Calculations on barium magnesium antimonide (BaMg₂Sb₂) [P3̄m1] with DFT (r2SCAN) (remark: doubtful: it includes the strain energy of another functional's geometry) yield a formation energy from the elements of -0.95 eV atom⁻¹.
With DFT-PBE, we obtain for manganese ruthenium palladium nitride (Mn₆RuPdN₂) [P4/mmm] (remark: doubtful) an average volume per atom of 11.7 Å3/atom.
With PBE+D3(BJ), we obtain for SnBiBr [P3m1] (remark: doubtful) an electronic DOS in a window of about ±0.2 eV centered on the Fermi energy of 0.443 states/eV per atom.
With SevenNet-l3i5 (machine-learned potential), we obtain for hafnium niobium titanium oxide (Hf₂NbTiO₈) [Pmm2] a softest optical mode frequency at q = 0 (negative if unstable) of -85.83 cm-1.
Calculations on In₂Al₄N₅As [P3m1] with rev-vdW-DF2 yield an average volume per atom of 14.0 Å3/atom.
Calculations on AlB₂N₃ [Cm] (+3.6% [010]/[100] shear strain) with HSE06@PBE yield a calculated energy gap of 3.83 eV.
With DFT (r2SCAN), we obtain for B2 ScRu [Pm-3m] an elastic constant C44 of 44.83 GPa, an isotropic Poisson ratio (VRH) of 0.329, a vL (polycrystal) of 5.568 km s⁻¹, a transverse acoustic velocity vT in polycrystalline form of 2.811 km s⁻¹ and an elastic Debye temperature θD of 369.3 K.
With GLLB-SC, we obtain for W₂Mo₂S₃Te₅ [Pm] (remark: doubtful) a harmonic mean of the directional hole effective masses of 0.731 m₀.
With DFT-PBEsol, we obtain for Ni2GeSi [Pmc21] (-1% biaxial strain in the (010) plane) an average volume per atom of 12.4 Å3/atom.
With PBE+rVV10L, we obtain for lead titanium chromium oxide (Pb₂TiCrO₆) [P4/mmm] (remark: doubtful: it includes the strain energy of another functional's geometry) a formation energy from the elements of -1.98 eV atom⁻¹.
With DFT-PBEsol, we obtain for the La-Tl compound La₃Tl [Pm3̄m] an average volume per atom of 30.7 Å3/atom. When La3Tl (Pm-3m) is measured, the volume is 32.39 Å³/atom (diffraction).
With LAK, we obtain for cadmium iron oxide (CdFeO₂) [P4/mmm] (lattice fixed to that of MgCdO₂) an electronic DOS in a window of about ±0.2 eV centered on the Fermi energy of 0.846 states/eV per atom, a mean carrier speed at the Fermi energy of 1.487 10⁵ m/s, a spin polarization P close to the Fermi level of -98.16 % and a largest on-site spin moment of 3.725 μ_B.
With mBJ, we obtain for strontium aluminum hafnium oxide (SrAl₂HfO₆) [P4/mmm] (at a pressure of 6 GPa) a calculated lowest direct band-gap energy E_dir of 4.151 eV.
Calculations on the Ni-Al compound NiAl₂ [P3̄m1] with SevenNet-0 (machine-learned potential) yield a softest optical mode frequency at q = 0 (negative if unstable) of 170.2 cm-1.
Calculations on SnSi₅C₆ [Cm] ((001) biaxial strain, ε = +1.2%) with DFT-PBE yield a harmonic mean of the directional hole effective masses of 0.567 m₀.
With SCAN, we obtain for hafnium titanium nitride (Hf₃Ti₄N₇) [R3̄m] (at a pressure of 4 GPa) a calculated energy gap of 0.00 eV.